Computed values

At the PET-OMat-S (machine-learned potential) level, Ag1 Al2 Cu1 (Cm) (+1.6% strain applied along the [001] axis) shows a volume of 15.3 Å³ per atom.
According to PET-OMAD-S (machine-learned potential), V2H (C2/m) (+1% biaxial strain in the (001) plane) has a volume of 9.4 Å³ per atom.
At the PBE level, O5 Ta2 (Cmmm) (-3% equibiaxial strain in (001)) shows a volume of 13.4 Å³ per atom. In the lab, unstrained O5 Ta2 (Pmmm) shows a volume of 12.73 Å³/atom (diffraction).
At the PBEsol level, Se3 Te1 Zn4 (P3m1) shows a volume of 23.8 Å³ per atom.
At the PBE+D3(BJ) level, Cl2 I2 Li1 Sb1 (P3m1) (pressure: 3 GPa) shows a volume of 26.2 Å³ per atom.
According to PBEsol, Nb3 O8 V1 (Cmmm) (+1.2% strain applied along the [001] axis) has a volume of 11.3 Å³ per atom.
According to r2SCAN+rVV10, Bi2 Te3 (R-3m) has a volume of 35.1 Å³ per atom. In experiments on it, the volume is 33.87 Å³/atom (diffraction).
At the SevenNet-0 (machine-learned potential) level, GaSb-I shows a volume of 30.0 Å³ per atom.
At the PET-OMAD-S+D3(BJ) (machine-learned potential) level, O2 Se1 (Pmc21) shows a volume of 13.5 Å³ per atom. Measurements on O2 Se1 (P42/mbc) find a volume of 14.58 Å³/atom (139 K, diffraction).
At the LDA level, Mo1 O6 W1 (I4/mmm) (pressure: 7.5 GPa) shows a volume of 13.1 Å³ per atom.
At the rigid-ion Morse (force field) level, MgFe2O4 (Cmcm) shows a volume of 9.3 Å³ per atom. Experiment gives MgFe2O4 (P4122) a volume of 9.98 Å³/atom (diffraction).
According to rev-vdW-DF2, Bi1 Ge2 Sb3 Se8 (R3m) has a volume of 26.3 Å³ per atom.
According to MACE-MPA-0 (machine-learned potential), rutile-type NiF2 (-0.8% equibiaxial strain in (001)) has a volume of 11.2 Å³ per atom. In the lab, unstrained NiF2 (P42/mnm) shows a volume of 11.11 Å³/atom (diffraction).
At the PBE+U level, Bi1 Li1 O7 V2 (P21) shows a volume of 16.5 Å³ per atom.
At the LDA level, Sc2InAlO6 (R3) (R3 order with 23% unlike pairs) shows a volume of 10.8 Å³ per atom.
At the PBEsol level, CrCuSeTe (P3m1) (-1.6% uniaxial strain along [0001]) shows a volume of 18.6 Å³ per atom.
According to PBE, Ca1 O6 Pb1 V2 (P4/mmm) has a volume of 11.4 Å³ per atom.
According to LDA, LiBSe2 (P3m1) has a volume of 17.2 Å³ per atom.
At the PBE level, O6 Pb2 Ta1 Ti1 (P4/mmm) shows a volume of 13.1 Å³ per atom.
According to r2SCAN+D4, Al1 As1 B1 N1 (P-6m2) (pressure: 0.5 GPa) has a volume of 16.9 Å³ per atom.
According to PBEsol, C1 Na6 Se1 (P-6m2) has a volume of 22.4 Å³ per atom.
According to r2SCAN, Cs3 Cu1 S1 (P63/mmc) has a volume of 53.6 Å³ per atom.
According to PET-OMat-S (machine-learned potential), Cd1 Mo2 O8 Zn1 (P2) (-0.8% equibiaxial strain in (100)) has a volume of 12.1 Å³ per atom.
According to r2SCAN, As1 Nb2 P1 (Pc) has a volume of 16.7 Å³ per atom.